First-principles data

* ordered ReS1.5Se0.5 (P3m1, trigonal): PBE+D3(BJ) density 8.727 g/cm³, mean distance to the nearest neighbour 2.412 Å, lattice constant a 3.143 Å, lattice constant c 12.18 Å, mean distance from the Re site to its 6 nearest neighbours 2.433 Å
* Ga5SbAs6 (P3m1, trigonal): PET-OMat-S (machine-learned potential) (remark: without LO-TO splitting) top optical phonon 252 cm-1
* ordered Hf0.75Ti0.25O2 (Cmmm, orthorhombic), cell parameters taken from Hf3ZrO8: r2SCAN mean distance to the nearest neighbour 2.165 Å, mean distance from the Ti site to its 8 nearest neighbours 2.156 Å
* LiCu2F5 (Cmcm, orthorhombic), ε_[001] = +1.2%, uniaxial: PBEsol density of states within about 0.4 eV of the Fermi level 0.395 states/eV per atom, spin polarisation near the Fermi level -80.92 %, largest spin moment on one atom 0.717 μB, energy relative to the unstrained cell 0.483 meV/atom, uniaxial stress, positive in tension 1.014 GPa
* SrBaZr2O6 (Amm2, orthorhombic): rigid-ion Morse (force field) (remark: doubtful) lowest optical phonon at the zone centre (negative if imaginary) 75.83 cm⁻¹
* Ti2VCN2 (P-3m1): PBE (remark: doubtful) volume 9.5 Å³/atom
* Ba2NbSnO6 (P4/mmm, tetragonal), biaxial ε∥ = -0.75%, (001) plane: PBEsol energy relative to the unstrained cell 1.885 meV/atom
* Cd2Zn3S3Se2 (R3m): WC elastic constant C13 40.78 GPa, elastic constant C33 111.3 GPa, elastic constant C44 14.92 GPa
* CoNi3Si4 (Pm), +3% uniaxial strain along [010], other dimensions held: PBE (remark: doubtful) energy relative to the unstrained cell 5.620 meV/atom
* lithium metaniobate (C2/m, monoclinic): PBEsol shortest distance from O to its first shell of neighbours 1.943 Å, longest distance from O to its first shell of neighbours 2.074 Å
* In3Ga2AlN6 (P3m1, trigonal): PET-OMAD-S (machine-learned potential) lowest optical phonon at the zone centre (negative if imaginary) 51.40 cm⁻¹
* CdTeMoO6 (P-421m, tetragonal), biaxial ε∥ = -4.5%, (001) plane: LDA computed smallest direct gap 2.854 eV; vs experiment: unstrained CdTeMoO6 (tetragonal, P-421m): band gap = 3.59 eV
* WGe2 (I4/mmm): r2SCAN+D3(BJ) computed band gap 0.00 eV
* GaAlAsSb (Pmm2, orthorhombic), ε_[100] = -0.75%, uniaxial: PBEsol lattice constant a 4.183 Å, lattice constant b 4.153 Å, lattice constant c 5.917 Å, density 4.740 g/cm³, mean distance to the nearest neighbour 2.521 Å, shortest distance from Sb to its first shell of neighbours 2.609 Å
* SrLi4CTe (R3m, rhombohedral), under 3 GPa pressure: r2SCANh computed smallest direct gap 1.230 eV
* ordered In0.5Al0.5N (Cm, monoclinic), ε_[010] = +2.4%, uniaxial: LAK hole mass (harmonic mean over directions) 0.591 m_e
* titanium (Fm-3m, cubic): PBE bulk modulus 108 GPa; vs experiment: Ti (α (hcp), P63/mmc): bulk modulus = 108.4 GPa (293 K)
* Ta2VN3 (P-6, hexagonal): PBE (remark: doubtful) density of states within about 0.2 eV of the Fermi level 0.196 states/eV per atom
* Au3Cu (Pm-3m, cubic): r2SCAN volume 16.4 Å³/atom; vs experiment: volume = 15.76 Å³/atom (diffraction)
* Pt3Ni5Ge3Si5 (Pm, monoclinic), biaxial ε∥ = +1%, (001) plane: PBEsol density of states within about 0.4 eV of the Fermi level 0.298 states/eV per atom, energy relative to the unstrained cell 2.057 meV/atom, mean in-plane stress, positive in tension 2.504 GPa
* ordered Si0.125Ge0.875 (P-43m, cubic): LDA volume 22.2 Å³/atom
* cubic perovskite barium metatitanate: MACE-MPA-0+D3(BJ) (machine-learned potential) lowest optical phonon at the zone centre (negative if imaginary) -199.8 cm⁻¹
* YIn3N4 (C2/m, monoclinic): SevenNet-0+D3(BJ) (machine-learned potential) volume 13.1 Å³/atom
* boron antimonide, isolated sheet: HSE06 electron affinity 4.14 eV
* MnVO4 (Pmn21), +4.5% shear strain between [100] and [001]: PET-OMat-S (machine-learned potential) energy relative to the unstrained cell 4.040 meV/atom, shear stress 2.584 GPa
* Sr2FeTaO6 (P4/mmm): HSE06 net moment 0.50 μB/atom
* LaVSi3 (P63/mmc, hexagonal): PBE largest spin moment on one atom 0.000 μB
* InGaSe2 (P-6m2), +0.8% biaxial strain in the (0001) plane: PBE+D3(BJ) hole mass (harmonic mean over directions) 0.124 m_e, energy relative to the unstrained cell 0.862 meV/atom, mean in-plane stress, positive in tension 0.695 GPa
* Sc2Ge2Te5 (P-3m1, trigonal), biaxial ε∥ = -3%, (0001) plane: B3LYP computed band gap 1.25 eV
* Al5GaN6 (P4/mmm, tetragonal): LDA energy of formation -1.42 eV/atom
* HfTiN (Cmmm, orthorhombic), ε_[100] = -1.5%, uniaxial: PBEsol density of states within about 0.2 eV of the Fermi level 0.457 states/eV per atom, energy relative to the unstrained cell 3.525 meV/atom, uniaxial stress, positive in tension -5.477 GPa
* wurtzite GaN (P63mc), +3% shear strain between [1-100] and [0001]: Stillinger-Weber (force field) lowest optical phonon at the zone centre (negative if imaginary) 171.4 cm⁻¹